When wurtzite LiI (biaxially strained by -1.5% in the (0001) plane) is calculated with GW (G0W0 from PBE), the calculated VBM–CBM gap is 6.4 eV. As measured, LiI (P63mc) has an optical gap of 6.12 eV (film, exciton spectrum).
We ran LDA on Ba4Bi2O (space group I4/mmm) and found that its volume is 35 Å³ per atom.